Calculated properties

C5H11MnNO6 (Cc) | r²SCAN+U+rVV10 | cell volume per atom 9.2 Å3/atom [experiment: volume 9.50 Å³/atom (diffraction)]